Simulation summary

HSE run on AgGaTeSe in I2₁2₁2₁ finished: calculated min. direct gap = 1.32 eV
HSE run on ZnAsP in Pna2₁ finished: calculated min. direct gap = 2.13 eV
HSE run on Cs₂NiF₆ (cesium hexafluoronickelate(IV)) in Fm-3m finished: calculated min. direct gap = 4.71 eV
r2SCAN+U run on ZnFe₆O₇ in P-6 finished: calculated min. direct gap = 0.76 eV
HSE run on LaGaSe₂ in R-3m finished: calculated min. direct gap = 2.12 eV
r2SCAN+D4 run on GaB₂F₇ in P1 finished: calculated min. direct gap = 6.09 eV
HSE run on La₂Ti₃O₉ in P-3c1 finished: calculated min. direct gap = 3.65 eV
HSE run on chalcopyrite lithium indium telluride finished: calculated min. direct gap = 2.31 eV, calculated band gap with SOC = 2.02 eV; vs lab value: band gap 1.5 eV (tetragonal, direct), band gap 1.46 eV (chalcopyrite)
HSE06+D3 run on cotunnite-type lead dibromide finished: calculated min. direct gap = 4.18 eV, D_calc = 6.90 g/cm^3, energy above the lowest-energy combination of other phases = -381 meV atom⁻¹; vs lab value: band gap 4.1 eV (8 K, two-photon excitation spectroscopy), density 6.66 g/cm³ (given as specific gravity)
HSE run on CdCrO₄ (cadmium chromate) in Cmcm finished: calculated min. direct gap = 3.50 eV
r²SCAN run on CsKLiGaF6 in R-3m finished: calculated min. direct gap = 7.31 eV
r²SCAN run on Al₂CTe in I-42d finished: calculated min. direct gap = 1.08 eV